{"compound": "K2CaBr4", "space_group": "I4/mmm", "method": "DD-PBE0", "calculated bandgap energy [eV]": 6.7}
{"compound": "orthorhombic Al4BPAs4", "space_group": "Imm2, #44", "system": "keeping the Ga4BPAs4 lattice", "method": "hybrid DFT (HSE06)", "calculated bandgap energy [eV]": 1.4}
{"compound": "NdPd2Sn2", "space_group": "I4/mmm", "system": "-3% uniaxial strain along [100], other dimensions held", "method": "hybrid DFT (HSE06)", "calculated bandgap energy [eV]": 0.0}
{"compound": "HfN", "space_group": "P63/mmc", "system": "-2.25% uniaxial strain along [0001]", "experiment": "unstrained HfN (Fm-3m): band gap 0 eV (a metal, no gap)", "method": "GW (G0W0@PBE)", "calculated bandgap energy [eV]": 0.0}
{"compound": "InSH", "space_group": "Pm", "system": "-2% uniaxial strain along [001]", "method": "TPSSh", "calculated bandgap energy [eV]": 2.6}
{"compound": "hexagonal close-packed Zn", "experiment": "band gap 0 eV (a metal, no gap)", "method": "hybrid DFT (HSE06)", "calculated bandgap energy [eV]": 0.0}
{"compound": "tetragonal Fe5Co4Ni", "space_group": "P4/m, #83", "method": "optPBE-vdW", "calculated bandgap energy [eV]": 0.0}
{"compound": "tetragonal CsRbOsO4", "space_group": "I-4, #82", "method": "hybrid DFT (HSE06)", "calculated bandgap energy [eV]": 2.5}
{"compound": "Ir7Sn", "space_group": "Fm-3m", "method": "hybrid DFT (HSE06)", "calculated bandgap energy [eV]": 0.0}
{"compound": "orthorhombic RbAu2PSe4", "space_group": "I222, #23", "method": "hybrid DFT (HSE06)", "remark": "doubtful: two programs disagree under PBEsol", "calculated bandgap energy [eV]": 2.2}
{"compound": "NiTa2Cl12", "space_group": "P-1", "system": "-1.2% uniaxial strain along [100]", "method": "evGW0@r²SCAN", "calculated bandgap energy [eV]": 4.6}
{"compound": "hexagonal RbTlSc2S4", "space_group": "P-6m2, #187", "method": "hybrid DFT (HSE06)", "calculated bandgap energy [eV]": 2.2}